{"formula": "Sn2Sb2Te5", "sg": "Cm", "xc": "PET-OMat-S (machine-learned potential)", "lowest optical phonon at the zone centre (negative if imaginary) [cm⁻¹]": 17.59}
{"formula": "Al2BNP2", "sg": "Cm", "xc": "DFT-PBEsol", "formation energy [eV per atom]": -0.59}
{"formula": "Ba2Zn4Bi3P", "sg": "C222", "case": "+1.5% biaxial strain in the (001) plane", "xc": "DFT (r2SCAN)", "longest distance from P to its first shell of neighbours [Å]": 2.601, "strain normal to the (001) plane [%]": -0.963}
{"formula": "FeMoV2", "sg": "Fm-3m", "xc": "WC", "density of states within about 0.2 eV of the Fermi level [states/eV per atom]": 0.567}
{"formula": "Na2Mg2PBi", "sg": "P4mm", "xc": "DFT-PBEsol", "remark": "without LO-TO splitting", "highest zone-center phonon frequency [cm⁻¹]": 306}
{"formula": "ordered CsLaS0.5Se1.5", "sg": "P3m1", "xc": "DFT (r2SCAN)", "lowest optical phonon at the zone centre (negative if imaginary) [cm⁻¹]": 31.50, "mean electronic relative permittivity": 4.705, "long-wavelength refractive index (mean over directions)": 2.169, "birefringence (extraordinary less ordinary index)": -0.182}
{"formula": "Cu2BaGeS4", "sg": "P3121", "case": "under biaxial strain of -0.8% in the (0001) plane", "xc": "revPBE0", "calculated smallest direct gap [eV]": 3.253, "experiment": "unstrained Cu2BaGeS4 (P3121): band gap = 2.47 eV (powder)"}
{"formula": "Cd3Se2Te", "sg": "P3m1", "case": "under biaxial strain of -1.5% in the (0001) plane", "xc": "SevenNet-0 (machine-learned potential)", "remark": "without LO-TO splitting", "highest zone-center phonon frequency [cm⁻¹]": 177}
{"formula": "L12 Pt3In", "sg": "Pm-3m", "case": "+0.8% biaxial strain in the (111) plane", "xc": "DFT-PBEsol", "lowest optical phonon at the zone centre (negative if imaginary) [cm⁻¹]": 98.82}
{"formula": "Al2CuZnPd4", "sg": "Cmmm", "xc": "HISS", "longitudinal speed of sound in a polycrystal [km/s]": 4.922, "transverse speed of sound in a polycrystal [km/s]": 2.165, "elastic Debye temperature [K]": 303.1}
{"formula": "InAu2Zr", "sg": "Pmmm", "xc": "DFT-PBEsol", "density of states within about 0.2 eV of the Fermi level [states/eV per atom]": 0.621, "shear modulus (Hill average) [GPa]": 21.71, "Young's modulus (Hill average) [GPa]": 61.28, "Drude plasma energy (mean over directions) [eV]": 5.970, "resistivity times mean free path, ρλ (mean over directions) [10⁻¹⁶ Ω m²]": 9.979, "Poisson's ratio (Hill average)": 0.411}
{"formula": "Ac2CaO4", "sg": "I4/mmm", "xc": "MACE-MPA-0 (machine-learned potential)", "formation energy [eV per atom]": -3.13}
{"formula": "Sn2WZrSe6S2", "sg": "C2/m", "xc": "AM05", "remark": "doubtful: it includes the strain energy of another functional's geometry", "energy of mixing from ZrWSn2S8 and ZrWSn2Se8 in the C2/m structure [meV/atom]": 4.458}
{"formula": "VY4P2Se", "sg": "P2/m", "xc": "DFT-PBEsol", "remark": "without LO-TO splitting", "highest zone-center phonon frequency [cm⁻¹]": 315}
{"formula": "AuZrMgLi", "sg": "F-43m", "xc": "DFT-PBEsol", "lowest optical phonon at the zone centre (negative if imaginary) [cm⁻¹]": 145.6, "mean lattice thermal conductivity at 300 K [W/(m K)]": 8.999, "mean lattice thermal conductivity at 300 K with a single isotope of each element [W/(m K)]": 9.177}
{"formula": "Sr2HgP2", "sg": "I4/mmm", "xc": "BLYP", "remark": "without LO-TO splitting", "highest zone-center phonon frequency [cm⁻¹]": 316}